Compound & Space group & Case & Functional & Volume [Å³ per atom] & experiment \\
\hline
tetragonal titanium cobalt nickel silicide (TiCoNiSi$_{2}$) & No. 119 & - & PET-OMat-S (machine-learned potential) & 12.9 & - \\
HgZnSeTe & Pmm2 & - & SCAN & 28.3 & - \\
tetragonal ordered Na$_{0.5}$Li$_{0.5}$Cl & No. 123 & - & DFT (LDA) & 18.3 & - \\
NiAu & R-3m & -3% biaxial strain in the (0001) plane & MACE-MPA-0 (machine-learned potential) & 14.3 & - \\
rhombohedral Sb & - & - & DFT (PBEsol) & 29.6 & volume = 30.20 Å³/atom (diffraction) \\
rhombohedral titanium indium oxide (TiIn$_{3}$O$_{6}$) & No. 146 & +2.4% strain applied along the [11$\bar{2}$0] axis & DFT (PBEsol) & 12.3 & - \\
rhombohedral ordered Hg$_{0.5}$Zn$_{0.5}$S$_{0.5}$Se$_{0.5}$ & No. 160 & +1.5% (0001) biaxial strain & Stillinger-Weber (force field) & 24.4 & - \\
trigonal ordered Al$_{0.5}$Ga$_{0.5}$As & No. 156 & - & DFT (PBEsol) & 22.8 & - \\
monoclinic ordered Sc$_{0.5}$In$_{0.25}$Al$_{0.25}$N & No. 12 & +0.8% strain applied along the [100] axis & DFT (PBE) & 11.2 & - \\
triclinic ordered In$_{0.5}$Ga$_{0.5}$P$_{0.625}$As$_{0.375}$ & No. 1 & - & PET-MAD-S 1.6 (machine-learned potential) & 23.8 & - \\
tetragonal In & No. 139 & under 1 GPa & DFT (r2SCAN) & 25.7 & In (I4/mmm) at ambient pressure: volume = 25.49 Å³/atom (diffraction) \\
MnP-type NiSi & - & -2% (001) biaxial strain & DFT (LDA) & 11.2 & unstrained NiSi (Pnma): volume = 12.15 Å³/atom (diffraction) \\
fluorite-type CoSi$_{2}$ & - & -2% (001) biaxial strain & DFT (PBEsol) & 12.3 & unstrained CoSi2 (Fm-3m): volume = 12.87 Å³/atom (diffraction) \\
RhNiAl2 & P4/mmm & +1.2% uniaxial strain along [001] & MACE-MPA-0 (machine-learned potential) & 12.9 & - \\
monoclinic Nb$_{3}$AsP$_{2}$ & No. 8 & Cm-type order, 50% pairs of dissimilar atoms & DFT (PBEsol) & 16.1 & - \\
monoclinic LiBSe$_{2}$ & No. 8 & under 15 GPa & AM05 & 14.5 & - \\
D03 AlCu$_{3}$ & - & - & MACE-MPA-0 (machine-learned potential) & 12.5 & - \\
Heusler Ga$_{2}$IrLi & - & - & DFT (r2SCAN) & 13.7 & volume = 13.53 Å³/atom (diffraction) \\
orthorhombic Al$_{2}$Ga$_{4}$P$_{5}$As & No. 25 & under 2 GPa & DFT (PBEsol) & 20.2 & - \\
trigonal strontium calcium oxide (Sr$_{2}$CaO$_{3}$) & No. 164 & +2.4% (0001) biaxial strain & DFT (PBEsol) & 16.3 & - \\
tetragonal Hf$_{2}$CN & No. 123 & - & DFT (PBE) & 12.2 & - \\
hexagonal ordered Hf$_{0.5}$Zr$_{0.5}$ & No. 187 & under 1.5 GPa & DFT (PBE) & 22.6 & - \\
monoclinic NiCoGeSi & No. 4 & -1.5% (100) biaxial strain & DFT (PBEsol) & 11.4 & - \\
hexagonal indium gallium nitride (InGa$_{2}$N$_{3}$) & No. 186 & - & DFT (PBEsol) & 12.7 & - \\
rhombohedral ordered LiTa$_{0.5}$Nb$_{0.5}$O$_{3}$ & No. 146 & - & PET-MAD-S 1.6 (machine-learned potential) & 10.5 & - \\
CdZnS2 & P3m1 & +3% biaxial strain in the (0001) plane & PET-OMat-S (machine-learned potential) & 24.0 & - \\
dhcp Ag & - & - & DFT (PBEsol) & 16.7 & volume = 18.04 Å³/atom (diffraction) \\
rhombohedral Pr2TiAlO6 & #148 & +0.5% axial strain in the [0001] direction & DFT (PBE) & 11.5 & - \\
monoclinic ordered Ge$_{1.5}$Si$_{1.5}$N$_{4}$ & No. 6 & - & DFT (PBEsol) & 11.5 & - \\
AlNb$_{4}$C$_{3}$ MAX phase & - & under 8 GPa & DFT (PBE) & 12.6 & - \\
rhombohedral gallium sulfide (GaS) & No. 160 & - & PBE+D3(BJ) & 21.7 & GaS (P63/mmc): volume = 21.57 Å³/atom (diffraction) \\
GaNi3 & Pm-3m & - & DFT (PBEsol) & 11.0 & - \\